Calculated properties

compound, symmetry, case, method, remark, result, observed
monoclinic SnMoS4, #8, -, r2SCAN+rVV10, -, mean first-shell distance at the S site 2.484 Å, -
FeNi2Te4, C2/m, -, GGA-PBEsol, -, atomic volume 19 A^3/atom, -
monoclinic Bi2Te2O7, #12, -1% [100] uniaxial strain, r²SCAN, -, first-shell Te bond distance (max.) 2.214 Å; ⟨ε⊥⟩ 0.554 %, -
tetragonal BaCaW2S8, #82, -, TASK, -, directional harmonic mean hole mass ⟨1/mh*⟩⁻¹ 1.505 m0, -
rhombohedral K2RbBiF6, #146, -, vdW-DF-cx, -, calculated band gap 4.9 eV, -
monoclinic Rb2AuCuSe2, #12, same cell size and shape as Rb2AuCuTe2, r²SCAN, -, calculated band gap 1.6 eV, -
trigonal SnGe3Si8, #156, -, PET-MAD-S 1.6 (machine-learned potential), -, E_f 0.1 eV atom⁻¹, -
cubic Mn2CoGe, #216, -, DFT-LDA, -, density of states within about 0.2 eV of the Fermi energy 0.844 states/eV per atom; average band velocity magnitude at EF 1.314 10⁵ m/s; spin polarization P close to the Fermi level 91.34 %; maximum spin magnetic moment on a single atom 2.402 μB, -
trigonal Hg4Zn2S3Se3, #156, -, r²SCAN, -, E_f -0.4 eV atom⁻¹, -
tetragonal Au2AgZn, #123, under an applied pressure of 6 GPa, PET-OMat-S (machine-learned potential), without LO-TO splitting, highest optical phonon frequency at Γ 180 cm⁻¹, -
anti-CdI2-type Ti2O, #164, -, GGA-PBEsol, -, atomic volume 12 A^3/atom, -
tetragonal RuSi2, #123, -, GGA-PBEsol, -, wavenumber of the lowest-lying optical phonon at the Brillouin zone centre (negative if imaginary) 212.0 cm⁻¹, -
orthorhombic KLiCu2Br4, #23, +0.5% [010] uniaxial strain, CHGNet 0.3.0 (machine-learned potential), without LO-TO splitting, highest optical phonon frequency at Γ 285 cm⁻¹, -
rhombohedral Pb3SnSTe3, #160, +2% [0001] uniaxial strain, DFT-LDA, without LO-TO splitting, highest optical phonon frequency at Γ 187 cm⁻¹, -
tetragonal Ti3HfCu2, #123, -, optPBE-vdW, -, density of states within about 0.2 eV of the Fermi energy 1.125 states/eV per atom; spin polarization P close to the Fermi level 0.19 %; maximum spin magnetic moment on a single atom 0.668 μB, -
trigonal AgCuBr6, #149, -, r²SCAN, -, nearest-neighbor distance averaged over all atoms 2.521 Å; lattice parameter a 6.248 Å; lattice parameter c 6.050 Å; avg. NN distance at the Br site (2 neighbors) 2.590 Å, -
orthorhombic InGa3As2Sb2, #38, -, r2SCAN+D4, -, E_f -0.3 eV atom⁻¹, -
tetragonal Ba2SrMg, #123, -, r²SCAN, -, density of states within about 0.2 eV of the Fermi energy 1.167 states/eV per atom; average band velocity magnitude at EF 2.736 10⁵ m/s; ħω_p (directional average) 2.552 eV; free-carrier plasma energy in the ab plane 2.639 eV; intraband plasma frequency ωp (E ∥ c) 2.368 eV; orientationally averaged ρλ figure of merit 27.15 10⁻¹⁶ Ω m², -
tetragonal TaNbCu3Al3, #99, under biaxial strain of +1.5% in the (001) plane, GGA-PBEsol, without LO-TO splitting, highest optical phonon frequency at Γ 328 cm⁻¹, -
Zr3CoNi2Ga3, P-62m, -, GGA-PBEsol, -, density of states within about 0.2 eV of the Fermi energy 0.663 states/eV per atom, -
ZnP2, P-3m1, -, rVV10, -, bulk elastic modulus 63 GPa, "ZnP2 (P41212): bulk modulus = 63.6 GPa (single crystal, ultrasonic velocities)"
trigonal TiNbSe4, #164, -, r²SCAN, doubtful: it includes the strain energy of another functional's geometry, E_f -1.1 eV atom⁻¹, -
trigonal Ge2SSe2Te, #156, -, DFT-LDA, -, E_f -0.1 eV atom⁻¹, -
rhombohedral CuSnAsSb, #160, -, PBEsol+D3(BJ), doubtful: it includes the strain energy of another functional's geometry, E_f 0.2 eV atom⁻¹, -